{"compound": "B11 TiAg", "space_group": "P4/nmm", "system": "-0.75% biaxial strain in the (001) plane", "method": "PET-OMAD-S (machine-learned potential)", "atomic volume [Å³ per atom]": 16, "measured": "unstrained TiAg (P4/mmm): volume = 17.17 Å³/atom (diffraction)"}
{"compound": "monoclinic AlGaPAs", "space_group": "C2, No. 5", "method": "GFN1-xTB (tight binding)", "atomic volume [Å³ per atom]": 22}
{"compound": "B1 zirconium carbide", "system": "+1.6% (110) biaxial strain", "method": "PET-MAD-S 1.6 (machine-learned potential)", "atomic volume [Å³ per atom]": 13, "measured": "unstrained ZrC (Fm-3m): volume = 12.98 Å³/atom (298 K, diffraction)"}
{"compound": "orthorhombic Ga5AlSb6", "space_group": "C222, No. 21", "system": "-1.5% (001) biaxial strain", "method": "PET-MAD-S 1.6 (machine-learned potential)", "atomic volume [Å³ per atom]": 29}